Calculated properties

rVV10 run on AgCa4As [P2/m] finished: formation energy = -0.48 eV/atom
TM run on Pt4Sb [I4/m] finished: volume = 16.1 Å³/atom
DFT (LDA) run on lead diselenide (PbSe2) [Pa-3], (111) in-plane biaxial strain of +2.4%, no out-of-plane cell relaxation finished: energy relative to the unstrained cell = 9.623 meV/atom, mean in-plane stress, positive in tension = 2.116 GPa
r²SCAN+D3(BJ) run on GaInSe2I2 [Cm], +0.75% (010) biaxial strain finished: lowest optical phonon at the zone centre (negative if imaginary) = 26.83 cm⁻¹
DFT-PBEsol run on IST (In3SbTe2) [Immm], pressurized to 0.5 GPa (remark: without LO-TO splitting) finished: highest zone-center phonon frequency = 132 cm-1
PBEsol+D3(BJ) run on Ga5InN6 [P3m1] (remark: doubtful: it includes the strain energy of another functional's geometry) finished: formation energy = -0.67 eV/atom
rVV10 run on AuCu3F8 [C2/m] (remark: not the ground state) finished: volume = 13.0 Å³/atom
DFT (LDA) run on GaCu2Ag [P4/mmm] (remark: doubtful: differences from other cells or methods may come from unequal k-meshes, smearings or other settings) finished: lowest optical phonon at the zone centre (negative if imaginary) = 97.30 cm⁻¹
DFT-PBEsol run on Cd4SO3 [Cm] finished: shear modulus (Hill average) = 9.90 GPa, Young's modulus (Hill average) = 27.75 GPa, highest zone-centre vibration of the computed cell = 432.4 cm⁻¹, energy of mixing from CdS and CdO in the P63mc structure = 51.78 meV/atom
DFT-r2SCAN run on PtZn2O4 [Cmmm] (remark: without LO-TO splitting) finished: highest zone-center phonon frequency = 589 cm-1
PBEsol+D3(BJ)-ATM+SOC run on MgBaOPo [P6_3mc], +3% (0001) biaxial strain finished: energy relative to the unstrained cell = 12.55 meV/atom, mean in-plane stress, positive in tension = 2.434 GPa
DFT-HSE06 run on nickel orthosilicate spinel, -1.6% (110) biaxial strain finished: largest spin moment on one atom = 1.737 μB, energy relative to the unstrained cell = 6.013 meV/atom, mean in-plane stress, positive in tension = -6.548 GPa; vs experiment: Ni2SiO4 (Pnma): ordered moment = 2.08 μB (for Ni, the larger of two sites' moments, at 2 K, by neutron diffraction, on a powder)
DFT-r2SCAN run on CdMgS2 [P3m1], -2% axial strain in the [1-100] direction (remark: without LO-TO splitting) finished: highest zone-center phonon frequency = 336 cm-1
OFR2 run on Cu3Ti [Fm-3m] finished: volume = 12.5 Å³/atom
RS-DDH run on K3Ag2AuCl6 [C2/m] finished: computed band gap = 7.06 eV
DFT-r2SCAN run on GaAl2Co3 [P-3m1] finished: density = 7.354 g/cm³, mean distance to the nearest neighbour = 2.440 Å, lattice constant a = 3.999 Å, lattice constant c = 4.900 Å, mean distance from Al to its 8 nearest neighbours = 2.449 Å, mean distance from Ga to its 8 nearest neighbours = 2.449 Å
rigid-ion Morse (force field) run on quicklime (CaO) [P6_3/mmc], +0.75% (0001) biaxial strain finished: volume = 13.9 Å³/atom; vs experiment: unstrained CaO (Fm-3m): volume = 13.94 Å³/atom (298 K, diffraction)
DFT-HSE06 run on IrZnGa [P-62m] finished: computed band gap = 0.00 eV
TASK run on Bi2RbCsF8 [C2] (remark: doubtful) finished: hole mass (harmonic mean over directions) = 2.406 m_e
MACE-MPA-0 (machine-learned potential) run on GePtO4 [P2/m] (remark: doubtful) finished: volume = 10.7 Å³/atom
DFT-r2SCAN run on InCuSiSe4 [I-4] finished: mean electron effective mass = 0.19 m_e
DFT-PBEsol run on PdSe [P42/mmc], at 3 GPa finished: density of states within about 0.2 eV of the Fermi level = 0.301 states/eV per atom, mean Fermi velocity = 2.680 10⁵ m/s, Drude plasma energy (mean over directions) = 1.672 eV, Drude plasma energy (in the basal plane) = 1.465 eV, Drude plasma energy (along c) = 2.023 eV, resistivity times mean free path, ρλ (mean over directions) = 58.32 10⁻¹⁶ Ω m²
DFT-HSE06 run on TaTlKCsSe4 [I222] finished: density = 5.041 g/cm³, mean distance to the nearest neighbour = 2.777 Å, lattice constant a = 8.020 Å, lattice constant b = 8.147 Å, lattice constant c = 8.804 Å, mean distance from K to its 4 nearest neighbours = 3.348 Å
PET-OMat-S (machine-learned potential) run on Pd2ZrCa [P4/mmm] finished: volume = 21.0 Å³/atom
DFT-HSE06 run on Hf2NaN3 [P-3m1], +1% (0001) biaxial strain finished: lattice constant a = 3.272 Å, lattice constant c = 8.306 Å, density = 9.100 g/cm³, mean distance to the nearest neighbour = 2.237 Å, shortest distance from Na to its first shell of neighbours = 2.598 Å, longest distance from Na to its first shell of neighbours = 2.598 Å
DFT-r2SCAN run on Ga2Ni3Mn [P-3m1], -0.75% (0001) biaxial strain finished: net magnetic moment = 0.77 μB/atom
r²SCAN+D4 run on Al4Ga3Sr [P4/mmm] finished: density of states within about 0.2 eV of the Fermi level = 0.205 states/eV per atom
PET-OMAD-S (machine-learned potential) run on Pt2AlGe [Pmc21] finished: volume = 15.8 Å³/atom
DFT-PBEsol run on aluminum antimonide (AlSb) [F-43m], -1% axial strain in the [111] direction finished: energy relative to the unstrained cell = 0.851 meV/atom, uniaxial stress, positive in tension = -0.900 GPa
DFT-PBEsol run on SnMg4S5 [Immm] (remark: doubtful) finished: static dielectric constant = 30.1
DFT-r2SCAN run on PbCa4Te5 [I4/mmm], pressurized to 0.5 GPa finished: lattice constant a = 4.520 Å, lattice constant c = 31.98 Å, density = 5.111 g/cm³, mean distance to the nearest neighbour = 3.179 Å, shortest distance from Te to its first shell of neighbours = 3.168 Å, longest distance from Te to its first shell of neighbours = 3.245 Å
DFT-r2SCAN run on LaSH [P6_3/mmc] finished: formation energy = -1.87 eV/atom